Calculated properties

Calculations on TiTaNb2N4 (space group P3m1, trigonal) (under biaxial strain of +3% in the (0001) plane) with r2SCAN yield a lattice constant a of 3.046 Å, a lattice constant c of 10.79 Å, a density of 9.011 g/cm³, a mean distance to the nearest neighbour of 2.206 Å, a shortest distance from N to its first shell of neighbours of 2.185 Å and a longest distance from N to its first shell of neighbours of 2.245 Å.
Calculations on Sr2ZrSnO6 (space group P4/mmm, tetragonal) with optB88-vdW (remark: doubtful: it includes the strain energy of another functional's geometry) yield an energy of formation of -3.1 eV per atom.
Calculations on VPtSe2Te2 (space group P2/m, monoclinic) (with the lattice vectors of WPtSe2Te2) with r²SCAN+rVV10 yield a net moment of 0.3 μB per atom.
Calculations on RuGe2 (space group Fm-3m, cubic) with PBE yield a calculated band gap of 0.0 eV.
Calculations on InB2N2P (space group P3m1) with PBE yield a volume of 11 Å³ per atom.
Calculations on Ba2OsGaO6 (space group Fm-3m, cubic) with r²SCAN+D3(BJ) (remark: not the ground state; doubtful: it includes the strain energy of another functional's geometry) yield an energy of formation of -2.3 eV per atom.
With PBEsol, we obtain for GaGe (space group P63/mmc, hexagonal) a volume of 20 Å³ per atom.
With PBEsol, we obtain for Pb2STe (space group C2/m, monoclinic) a lattice constant a of 7.517 Å, a lattice constant b of 13.22 Å, a lattice constant c of 7.544 Å, a density of 8.097 g/cm³, a mean distance to the nearest neighbour of 2.980 Å and a β of the conventional cell of 109.6 °.
Calculations on Ni2B (space group I4/mcm, tetragonal) with LDA yield a density of states within about 0.2 eV of the Fermi level of 0.622 states/eV per atom.
Calculations on HfZrN2 (space group P-6m2, hexagonal) with PBEsol (remark: doubtful: it includes the strain energy of another functional's geometry) yield an energy of formation of -1.9 eV per atom.
With PET-OMat-S (machine-learned potential), we obtain for Na2Pt (space group P63/mmc, hexagonal) a shear modulus (Hill average) of 10.65 GPa, a Young's modulus (Hill average) of 28.46 GPa, an elastic constant C11 of 53.14 GPa, an elastic constant C12 of 34.67 GPa, an elastic constant C13 of 11.32 GPa and an elastic constant C33 of 47.14 GPa.
With LDA, we obtain for a sheet of PtSSe an electron affinity of 4.7 eV.
Calculations on Co3NiSi8 (space group Pm-3m, cubic) (uniaxially strained by -1% along [110]) with LDA yield a calculated band gap of 0.0 eV.
With PBEsol, we obtain for YSc2In3N6 (space group Cm, monoclinic) a hole mass (harmonic mean over directions) of 0.562 m_e.
Calculations on LiCH3O3 (space group Pna21) (at 4 GPa) with PET-OMat-S+D3(BJ) (machine-learned potential) yield a volume of 8 Å³ per atom.
With PBEsol, we obtain for Al2PAs (space group P-4m2) (+1% uniaxial strain along [110]) an energy relative to the unstrained cell of 0.511 meV/atom and a uniaxial stress, positive in tension of 0.791 GPa.
With RPBE, we obtain for LuIn2Ga (space group P4/mmm, tetragonal) (+1.6% strain along [100], no Poisson relaxation) (remark: doubtful) an energy relative to the unstrained cell of 1.800 meV/atom.
Calculations on Zr2NbO6 (space group Immm) with PBEsol yield a volume of 11 Å³ per atom.
With PET-OMat-S (machine-learned potential), we obtain for Pb6OTe5 (space group C2/m, monoclinic) (under biaxial strain of -2.4% in the (001) plane) a volume of 33 Å³ per atom.
With r2SCAN, we obtain for GeSi5N8 (space group I-4) (+1.5% biaxial strain in the (100) plane) a lattice constant c of 6.630 Å, a density of 3.869 g/cm³, a mean distance to the nearest neighbour of 1.752 Å, a shortest distance from N to its first shell of neighbours of 1.734 Å, a longest distance from N to its first shell of neighbours of 1.842 Å and a strain normal to the (100) plane of -1.508 %.
With PBEsol, we obtain for cristobalite-type GeO2 (space group P41212, tetragonal) (remark: without LO-TO splitting) a top optical phonon of 908 cm⁻¹. As measured, GeO2 (rutile, P42/mnm) has a highest zone-centre phonon of 870 cm⁻¹ (single crystal, B2g, Raman).
Calculations on CuInSSe (space group I212121) (-3% biaxial strain in the (001) plane) with PBE yield a calculated band gap of 0.0 eV. As measured, unstrained CuInSSe (I-42d) has a band gap of 1.25 eV (powder, diffuse reflectance).
Calculations on an atomically thin sheet of InGaSSe (biaxial in-plane strain ε = -0.5%) with LDA (remark: doubtful) yield an electron affinity of 4.4 eV.
Calculations on an atomically thin sheet of GaTe (biaxial in-plane strain ε = +2.4%) with PBE yield a mean electron mass of 0.12 electron masses.